First-principles data

Formula	Symmetry	System	measured	Method	Remark	Result
rock salt potassium bromide	Fm-3m	-	static permittivity 4.9 (B1, at 100 Hz to 10 GHz)	PBE0	-	static permittivity 5.3
lanthanum phosphate	P2_1/c	-	formation enthalpy -1994 kJ/mol (powder, 298 K, oxide melt solution calorimetry)	hybrid DFT (HSE06)	-	energy of formation -3.19 eV per atom
half-Heusler titanium cobalt antimonide	-	-	-	optB88-vdW	-	energy of formation -0.65 eV per atom
dicobalt silicide	Pnma	-	-	DFT (r2SCAN)	-	cohesive energy 5.00 eV per atom
NiYGe3	Cmmm	-	a = 4.06, b = 21.529, c = 4.063 Å (SmNiGe3-type orthorhombic, powder XRD, on the paper's own axes)	vdW-DF-cx	-	lattice constant a 4.056 Å; lattice constant b 21.484 Å; lattice constant c 4.041 Å
InNd4SbS9	P4_32_12	-	InNd4SbS9 (tetragonal): band gap 2.12 eV	HSE06+D3	4f levels left out	theoretical band gap 3.03 eV
Mo5Ge3	P6_3/mcm	-	-	optB86b-vdW	-	lattice constant a 7.415 Å; lattice constant c 5.115 Å
spinel CuRh2S4	Fd-3m	-	-	PBE0	-	net moment 0.00 μB per atom
Pb7O7BBr3	C2/c	-	-	revPBE+D3	-	theoretical band gap 1.84 eV
B2 AlSc	-	-	-	PET-OMATPES (a learned potential that was trained on r2SCAN), at its own relaxed structure and not DFT's	-	volume 19.1 Å³ per atom
rock-salt SrSe	Fm-3m	-	a = 6.24 Å (NaCl type)	r2SCAN+rVV10	-	lattice constant a 6.242 Å
mercury indium sulfide thiospinel	-	-	-	r2SCAN+rVV10	-	cohesive energy 3.27 eV per atom
manganese bromide	P-3m1	-	-	BLYP	it relaxed far from the starting structure	volume 51.8 Å³ per atom
rock salt europium(II) sulfide	-	-	zone-centre TO phonon 186.5 cm⁻¹ (cubic, 2 K, IR measurement)	AM05	without LO-TO splitting	top optical phonon 216 cm⁻¹
strontium hexaferrite (SrFe12O19)	-	-	smallest direct gap 1.7 eV	RPBE	-	theoretical least direct gap 0.47 eV
Ag2Y	I4/mmm	-	formation enthalpy -79.8 kJ/mol (high-temperature direct synthesis calorimetry)	optB86b-vdW	-	energy of formation -0.36 eV per atom
Be3Al2Si6O18	P6/mcc	-	static permittivity 6.75 (beryl)	revPBE+D3	-	static permittivity 5.5
LBO (LiB3O5)	Pna21	-	band gap 7.75 eV (298 K, direct)	HSE06+D3	-	theoretical band gap 8.42 eV
FeLa4Sb2Se10	Pbcm	-	-	revPBE+D3	D3 may have made this false; in its own antiferromagnetic order	net moment 0.00 μB per atom
Hg3AsS4Br	P6_3mc	-	a = 7.43, c = 9.364 Å (hexagonal)	DFT (PBE)	-	lattice constant a 7.565 Å; lattice constant c 10.280 Å
CrPdO2	R-3m	-	-	DFT (r2SCAN)	-	cohesive energy 5.01 eV per atom
spinel V2CuS4	-	-	band gap 0 eV (spinel, a metal, no gap)	HSE06+D3	-	theoretical band gap 0.00 eV
diopside (CaMgSi2O6)	C2/c	on the r2SCAN+rVV10 structure	refractive index 1.683 (diopside, at 589 nm, mean over optical directions), size of the birefringence 0.031 (diopside, at 589 nm)	DFT (r2SCAN)	of the electrons alone, at long wavelengths	refractive index 1.69; birefringence 0.0372
rock-salt PbTe	Fm-3m	on the r2SCAN+D4 structure	electronic permittivity 33 (approximate value)	DFT (r2SCAN)	-	electronic permittivity 23.2
Mn15Si26	I-42d	-	-	r2SCAN+rVV10	-	spin moment of Mn 0.61 μB
ferroelectric lithium tantalate	R3c	-	longitudinal speed of sound 6.19 km/s, transverse speed of sound 3.514 km/s (trigonal, 298 K, Hill average of measured adiabatic single-crystal elastic constants), Debye temperature 452 K (diffraction, tantalum-rich crystal, X-ray Debye-Waller factor)	vdW-DF2	-	longitudinal speed of sound 5.77 km/s; transverse speed of sound 3.42 km/s; Debye temperature 504 K
layered LCO	-	-	-	hybrid DFT (HSE06)	-	theoretical least direct gap 4.36 eV
A15 IrNb3	-	-	a = 5.135 Å (experimental value quoted from ICSD 640833)	AM05	-	lattice constant a 5.103 Å
NaCl-type rubidium iodide	-	-	a = 7.341 Å (rock-salt)	MS2	-	lattice constant a 7.377 Å
Na6Si3OS8	P2_1/c	-	-	DFT (PBE)	-	volume 22.9 Å³ per atom
D88 pentatitanium trisilicide	-	-	-	PBE+D3	-	net moment 0.00 μB per atom
neodymium zirconate	Fd-3m	-	formation enthalpy -967.24 kcal/mol (298 K)	RPBE	-	energy of formation -3.25 eV per atom